Computed values

compound; symmetry; system; functional; remark; result; experimental value
Fe7Ni; Pmmm; -; PBEsol; -; "lattice parameter a 2.805 Å; b lattice parameter 3.953 Å; lattice parameter c 7.920 Å; density 8.502 g cm⁻³; mean NN distance 2.417 Å; min. Ni–1NN distance 2.424 Å"; -
Al6AsP5; Cm; [001] axis strained uniaxially by +2%; r2SCAN; -; "hole effective mass mh* harmonically averaged over directions 0.352 m_e; E_strained − E_unstrained 3.415 meV atom⁻¹; uniaxial stress σ (positive in tension) 2.661 GPa"; -
MgZnPt6; Fm-3m; -0.8% biaxial strain in the (111) plane; rVV10; -; "average DOS within approximately ±0.2 eV of the Fermi level 0.954 states/eV per atom; E_strained − E_unstrained 2.147 meV atom⁻¹; mean biaxial stress (tension positive) -2.823 GPa"; -
HfZrSe2Te2; P-3m1; -; rev-vdW-DF2; -; "density 6.918 g cm⁻³; mean NN distance 2.791 Å; lattice parameter a 3.830 Å; lattice parameter c 12.90 Å; mean distance between the zirconium site and the 6 closest atoms 2.713 Å"; -
CsAgBr2I; I4/mmm; -; r2SCAN; -; "lattice parameter a 7.780 Å; lattice parameter c 11.45 Å; density 5.055 g cm⁻³; mean NN distance 2.946 Å"; -
Pd3Cu2; R-3m; -; MACE-MPA-0 (machine-learned potential); -; lowest optical phonon frequency at Γ (imaginary shown as negative) 56.33 1/cm; -
tetragonal rutile VO2; -; -; HSE06; -; largest atomic spin magnetic moment 1.021 Bohr magnetons; -
C2H8N6NiS2; P2_1/c; -; DD-r2SCANH; -; calculated minimum direct band gap 4.989 eV; -
BaV3O8; C2/m; ε_biax = -1% in the (001) plane; HSE06; -; largest atomic spin magnetic moment 0.934 Bohr magnetons; -
InTe; Fm-3m; [110] axis strained uniaxially by +2%; PET-MAD-S 1.6 (machine-learned potential); -; "E_strained − E_unstrained 1.130 meV atom⁻¹; uniaxial stress σ (positive in tension) 0.608 GPa"; -
HfSnPt2S8; C2/m; -; r2SCAN; -; mean distance between the hafnium site and the 6 closest atoms 2.548 Å; -
Mn2Ga2Si; P-3m1; ε_biax = -1% in the (0001) plane; PBEsol+DMFT; -; "largest local d moment surviving at long times in the paramagnet 1.365 Bohr magnetons; maximum equal-time d-shell moment 2.297 Bohr magnetons; QP mass enhancement 2.939"; -
GeIrSi; Pnma; -; LAK; doubtful: it includes the strain energy of another functional's geometry; E_form -0.18 eV per atom; -
N; Pa-3; -; r2SCAN+D3(BJ); doubtful: two programs disagree under rev-vdW-DF2; lattice parameter a 5.406 Å; a = 5.661 Å (α, below -237.6 °C)
CrPtF6; P-1; ferromagnetic (010) sheets with alternating magnetization; r2SCAN; doubtful: it includes the strain energy of another functional's geometry; energy referenced to the state obtained from a ferromagnetic (FM) initial guess -1.86 meV per Cr atom; -
Li3SbS3; R-3; ε_biax = -2% in the (0001) plane; PBEsol; -; "hole effective mass mh* harmonically averaged over directions 0.928 m_e; E_strained − E_unstrained 3.762 meV atom⁻¹; mean biaxial stress (tension positive) -1.471 GPa"; -
WMo3S7Se; P3m1; -; rVV10; -; E_form -0.90 eV per atom; -
Co7CuN2; P4/mmm; -; PBEsol+DMFT; -; "largest local d moment surviving at long times in the paramagnet 1.750 Bohr magnetons; maximum equal-time d-shell moment 1.936 Bohr magnetons"; -
MnIrPt6; I4/mmm; ε_biax = +2.4% in the (001) plane; PET-OMat-S (machine-learned potential); -; "E_strained − E_unstrained 11.88 meV atom⁻¹; mean biaxial stress (tension positive) 5.087 GPa"; -
CePt; Pm-3m; -; PET-OMat-S (machine-learned potential); without LO-TO splitting; highest Γ-point phonon frequency 82 1/cm; -
Ga2SiO5; Cmcm; -; PBEsol; -; median photon energy of the optical transitions 10.70 eV; -
Sr4CaTe5; R-3m; with the lattice vectors of Ba4CaTe5; PBEsol; -; hole effective mass mh* harmonically averaged over directions 0.352 m_e; -
HfPtGe; Pnma; -; PBEsol; -; volume 16.5 Å3/atom; -
VHg; Pm-3m; -; MACE-MPA-0 (machine-learned potential); "not the ground state; without LO-TO splitting"; highest Γ-point phonon frequency 134 1/cm; -
Sc2GeTe4; Fd-3m; -; SevenNet-0 (machine-learned potential); -; "longitudinal wave speed cL in a polycrystal 3.095 km/s; polycrystalline transverse sound velocity 1.224 km/s; θD^el 129.0 K"; -
BaTiO3; Amm2; under +1.5% shear between [010] and [100]; HSE06; -; "calculated minimum direct band gap 4.359 eV; E_strained − E_unstrained 1.142 meV atom⁻¹; shear component of the stress tensor 1.883 GPa"; unstrained BaTiO3 (P4mm): smallest direct gap 3.05 eV (298 K, optical absorption)
Hg3Zn5S6Te2; P3m1; [0001] axis strained uniaxially by -1%; r2SCAN; -; "lattice parameter a 4.089 Å; lattice parameter c 26.52 Å; density 5.950 g cm⁻³; mean NN distance 2.416 Å; min. S–1NN distance 2.296 Å; maximum first-shell S–neighbour separation r_max 2.553 Å"; -
MnPd4Au; P-1; -; HSE06; doubtful: it includes the strain energy of another functional's geometry; E_form -0.38 eV per atom; -
MgHgSe2; C2/c; -; DSH; -; calculated energy band gap 2.25 eV; -
vacancy-ordered double perovskite Rb2PtCl6; Fm-3m; ε_biax = -0.5% in the (001) plane; vdW-DF2; -; volume 28.8 Å3/atom; unstrained Rb2PtCl6 (Fm-3m): volume 26.82 Å³/atom (diffraction)
IrIn4; Im-3m; with the lattice vectors of CoIn4; LDA; -; calculated energy band gap 0.00 eV; -
ZrSi2O6; C2; -; r2SCAN; -; "density 2.921 g cm⁻³; mean NN distance 1.655 Å; lattice parameter a 9.898 Å; b lattice parameter 4.854 Å; lattice parameter c 5.766 Å; conventional unit-cell parameter β 92.33 °"; -